Calculations on InAl4P4As in R3m (+1% uniaxial strain along [1-100]) with DFT-r2SCAN yield a lowest optical phonon at the zone centre (negative if imaginary) of 51.65 cm⁻¹, a mean electronic relative permittivity of 7.883 and a long-wavelength refractive index (mean over directions) of 2.808. With DFT-HSE06, we obtain for CsCl-type InPd a calculated band gap of 0.00 eV. Experiment gives it a band gap of 0 eV (B2, a metal, no gap). Calculations on CaZn2In in P4/mmm (lattice fixed to that of CaAu2In) with DFT (LDA) yield a density of states within about 0.2 eV of the Fermi level of 0.522 states/eV per atom and a mean Fermi velocity of 7.582 10⁵ m/s. With DFT-HSE06, we obtain for ScAu2Zn in Fm-3m a density of states within about 0.2 eV of the Fermi level of 0.408 states/eV per atom and a mean Fermi velocity of 8.701 10⁵ m/s. With DFT-HSE06, we obtain for Co2C (dicobalt carbide) in Pnnm a volume of 8.6 Å³/atom. Measurements on Co2C (Pnnm) find a volume of 9.38 Å³/atom (diffraction). Calculations on Cu2SnTe3 in Imm2 (+1.6% (001) biaxial strain) with LAK yield a density of states within about 0.2 eV of the Fermi level of 0.080 states/eV per atom. With DFT-PBEsol, we obtain for BaLaZn2Ge2 in P-3m1 a bulk modulus of 60 GPa. Calculations on GeSi3 in P-6m2 (-2% (0001) biaxial strain) with Tersoff (force field) yield an energy relative to the unstrained cell of 11.01 meV/atom and a mean in-plane stress, positive in tension of -4.371 GPa. With rVV10, we obtain for Se (selenium) in C2/m a density of states within about 0.2 eV of the Fermi level of 0.594 states/eV per atom and a mean Fermi velocity of 6.116 10⁵ m/s. With DFT-r2SCAN, we obtain for Mg2ZnIn in Cmmm a volume of 20.2 Å³/atom. Calculations on ScAgZnAl in F-43m with DFT-HSE06 yield a calculated band gap of 0.00 eV. With AK13, we obtain for elpasolite Cs2KCuF6 (-1.6% (111) biaxial strain) a magnetic moment of 0.20 μB/atom. Calculations on MgBeZn2Te4 in P3m1 with DFT-r2SCAN yield an electron effective mass of 0.17 m_e. Calculations on GdVO4 in P4/nbm with CHGNet 0.3.0 (machine-learned potential) (remark: without LO-TO splitting) yield a highest zone-center phonon of 771 cm-1. In the lab, GdVO4 (I41/a) shows a highest zone-centre phonon of 830 cm⁻¹ (Raman). With r²SCAN+D3(BJ)-ATM, we obtain for post-perovskite magnesium metagermanate a static dielectric constant of 19.3. When MgGeO3 (Pbca) is measured, the static permittivity is 6.8 (polycrystal, microwave dielectric measurement). With PET-MAD-S 1.6 (machine-learned potential), we obtain for Sc2ZnCdSn2 in Amm2 (remark: doubtful: the cell and its end members may not have kept one structure) an energy of mixing from ScZnSn and ScCdSn in the P63/mmc structure of 22.42 meV/atom.